DFT (PBEsol) predicts that tantalum nitride [Fm-3m, no. 225] (remark: in r2SCAN the structure is unstable, or nearly so, even before it's strained) has a unit-cell parameter a of 4.377 angstrom. Measurements on it find a = 4.33 Å (powder).

DFT (PBEsol) gives perovskite SrTiO3 with 1 Al substituting for Ti and 1 H interstitial per 8 formula units (lowest-energy configuration found, zero stress, space group P1, pseudocubic axes with a ≤ b ≤ c) (remark: not checked against measurements) a unit cell parameter a of 3.863 angstrom, a lattice parameter b of 3.899 angstrom, a unit-cell dimension c of 3.902 angstrom, a unit-cell volume per formula unit (V/Z) of 58.78 Å^3, a mean interoctahedral B–X–B bond angle of 171.0 deg and a maximum lattice angle deviation from 90° of 0.2 deg.

r2SCAN+rVV10 predicts that a 180° ferroelectric domain wall lying in the (10-10) plane of wurtzite Zn0.917Cd0.083O (IDB*-type inversion domain wall (zigzag), one random occupation of a 216-site cell) has a unit-cell edge a of a single domain of 3.255 angstrom and a c-axis lattice constant of the single-domain state of 5.239 angstrom.

r2SCAN meta-GGA gives vacancy-compensated Si-doped zinc-blende AlN (Si on 18.8% and vacancies on 6.25% of cation sites) (relaxed lattice parameters and positions (zero stress), one Al36Si9N48 SQS, no configurational averaging) (remark: not checked against measurements) an a lattice parameter of 4.334 angstrom.